Computed values

Q: What does HSEsol give for 1T-titanium(IV) selenide [#164]?
A: The calculated bandgap energy is 0.00 eV.
In the lab, it shows a band gap of 0.07 eV (1T, normal state (1x1x1), 300 K, earlier equilibrium experiments).

Task: estimate the PW91 result for tetragonal Cd2TeSe [#123] (superlattice period 1 + 1).
Answer: calculated bandgap energy 0.00 eV

Q: What does HSE03 give for hexagonal WMoSe4 [#187]?
A: The calculated bandgap energy is 1.13 eV.
Measurements on Mo0.5W0.5Se2 (monolayer, P63/mmc) find an optical gap of 1.65 eV (monolayer, 12 K, photoluminescence).

Q: What does GW (G0W0 from PBE) give for trigonal lanthanum yttriate [#156] (superlattice period 1 + 1)?
A: The calculated bandgap energy is 5.68 eV.

Q: What does HSE06@PBE give for tetragonal Li2SrTaNbO7 [#107] (superlattice period 1 + 1)?
A: The calculated bandgap energy is 3.52 eV.

Task: estimate the LDA (VWN) result for a sheet of SnSiCS.
Answer: calculated bandgap energy 0.80 eV

Task: estimate the GW (G0W0 from PBEsol) result for tetragonal Zn2SeTe [#115].
Answer: calculated bandgap energy 1.78 eV
In experiments on ZnSe0.5Te0.5 (alloy, F-43m), the band gap is 2.3 eV.

Q: What does PBE+D3 give for orthorhombic InBAl2Sb2P2 [#25]?
A: The calculated bandgap energy is 0.00 eV.